DFT results

lonsdaleite (C) in P63/mmc; LDA; conduction-band effective mass 0.38 m0; vs experimental value: C (diamond, Fd-3m): electron mass 0.386 m_e (single crystal, conductivity, time-resolved cyclotron resonance)
tetragonal SSiZr in P4/nmm, +1.6% equibiaxial strain in (110), other strain components zero; PBEsol; lowest optical-branch frequency at the BZ center (negative for an imaginary mode) 128.7 cm⁻¹
TaSbS5 in Cmcm; PBEsol; N(E) within ~0.4 eV of EF 0.681 states/eV per atom
Mg5In in P-62m, +0.75% uniaxial strain along [0001]; PBE; unit cell dimension a 5.543 angstrom; length of lattice vector c 5.192 angstrom; D_calc 2.841 g/cm³; ⟨dNN⟩ 3.186 angstrom; minimum first-shell distance around In 3.188 angstrom; distance from In to its farthest first-shell neighbor 3.200 angstrom
tetragonal Br₆CdPbRb₂ in P4/mmm; PBEsol; D_calc 4.399 g/cm³; ⟨dNN⟩ 2.979 angstrom; unit cell dimension a 5.724 angstrom; length of lattice vector c 11.18 angstrom; avg. 1NN shell distance (Br site) 2.815 angstrom
HfZr3Nb2N6 in P3m1, -1% biaxial strain in the (0001) plane; PBEsol; N(E) within ~0.4 eV of EF 0.372 states/eV per atom; direction-averaged in-plane stress σip (positive for tension) -5.005 GPa
rhombohedral O₃Sc₂ in R-3c, [1-100] axis strained uniaxially by -1%; HSE03; theoretical E_gap 5.80 eV; vs experimental value: unstrained O3Sc2 (Ia-3): band gap 5.7 eV
HfZr3S8 in P-4m2; PBE0@PBE; theoretical lowest direct bandgap 2.634 eV
rhombohedral GaInO₆Zn₃ in R3m, [0001] axis strained uniaxially by +1%; LDA; theoretical E_gap 0.78 eV; vs experimental value: GaInO6Zn3 (amorphous): optical gap 2.95 eV (298 K, nominal target composition, film Zn content differs, Tauc plot)
monoclinic Cl₂CoH₄O₂ in C2/m; rSCAN; magnetic moment 0.33 Bohr magnetons per atom; vs experimental value: saturation moment per atom 0.3333 μB (in a saturating field, 4 K, magnetization)
cubic Mg₄Ni₆P₆Rh in Im-3m; PBE; V/N 13.1 Å3/atom
tetragonal Co₄Fe₅Ni in P4/mmm, under biaxial strain of -0.5% in the (001) plane; PBEsol; V/N 10.9 Å3/atom
NbAs in I41md, on the lattice of NbP; PBEsol; compression modulus 270 GPa; vs experimental value: NbAs (tetragonal, I41md): bulk modulus 180 GPa (high-pressure XRD)
trigonal LaO₃Sc in P3m1; PBEsol; V/N 13.6 Å3/atom; vs experimental value: LaO3Sc (Pnma): volume 13.31 Å³/atom (diffraction)
tetragonal Co₇Fe₈Ni in P4/mmm, under biaxial strain of -3% in the (001) plane; PET-OMat-S (machine-learned potential); V/N 11.3 Å3/atom
orthorhombic CoMnNiPt in Pmm2; PBEsol; distance from Ni to its farthest first-shell neighbor 2.656 angstrom
orthorhombic CsF₄V in Pmmn; PBE+U; V/N 17.7 Å3/atom
orthorhombic I₂MoP₂W in Pmc2₁, at 2 GPa; LDA; N(E) within ~0.4 eV of EF 0.591 states/eV per atom
MoSSe, 2D slab; PET-OMAD-S (machine-learned potential); average in-plane Young's modulus of the sheet 111.9 N/m
monoclinic ordered W₀.₅Mo₀.₅O₃ in P2₁, +2.25% axial strain along [100] at fixed cross-section; PBEsol (remark: doubtful: a control may not isolate what it is meant to, or may not be quite as described); conduction-band effective mass 0.45 m0
rhombohedral O₇Sb₂SrV₂ in R32; PBE+U; heat of formation -2.27 eV per atom
YAl2Si2 in P-3m1; PBE; V/N 20.1 Å3/atom; vs experimental value: volume 20.06 Å³/atom (diffraction)
NiCu3 in R-3m, -1% biaxial strain in the (0001) plane; PBE; N(E) within ~0.2 eV of EF 0.501 states/eV per atom; Fermi-surface average of vF 5.561 10⁵ m/s
cubic HfO₃Pb; r²SCAN (remark: doubtful); D_calc 10.31 g/cm³; ⟨dNN⟩ 2.230 angstrom; Hf-site bond length averaged over the 6 nearest neighbours 2.059 angstrom
BaSrZr2O6 in Fm-3m, at 8 GPa; PBEsol; unit cell dimension a 8.195 angstrom; D_calc 6.074 g/cm³; ⟨dNN⟩ 2.219 angstrom; minimum first-shell distance around Sr 2.898 angstrom; distance from Sr to its farthest first-shell neighbor 2.898 angstrom; ΔV/V -4.330 %
L12 Fe₃Ge; PBEsol; heat of formation -0.13 eV per atom
tetragonal ordered InAs₀.₅P₀.₅ in P-4m2; PET-OMAD-S (machine-learned potential) (remark: without LO-TO splitting); highest Γ-point phonon frequency 297 cm⁻¹
polar orthorhombic O₂Zr, -3% equibiaxial strain in (001), other strain components zero; GW (G₀W₀@PBE); theoretical lowest direct bandgap 5.423 eV; vs experimental value: unstrained O2Zr (monoclinic, P21/c): smallest direct gap 5.3 eV (electron energy loss spectroscopy)
trigonal Al₂LuO₆Y in P-3m1; PBEsol; heat of formation -3.41 eV per atom
CdZnGa4O8 in C2/m, +0.5% biaxial strain in the (001) plane; PBE+D3(BJ); conduction-band effective mass 0.18 m0
rhombohedral AsGaInP in R3m; PBE; unit cell dimension a 4.140 angstrom; length of lattice vector c 20.28 angstrom; D_calc 4.806 g/cm³; ⟨dNN⟩ 2.461 angstrom
hexagonal C₃GeNb₄ in P6₃/mmc; revPBE; N(E) within ~0.4 eV of EF 0.406 states/eV per atom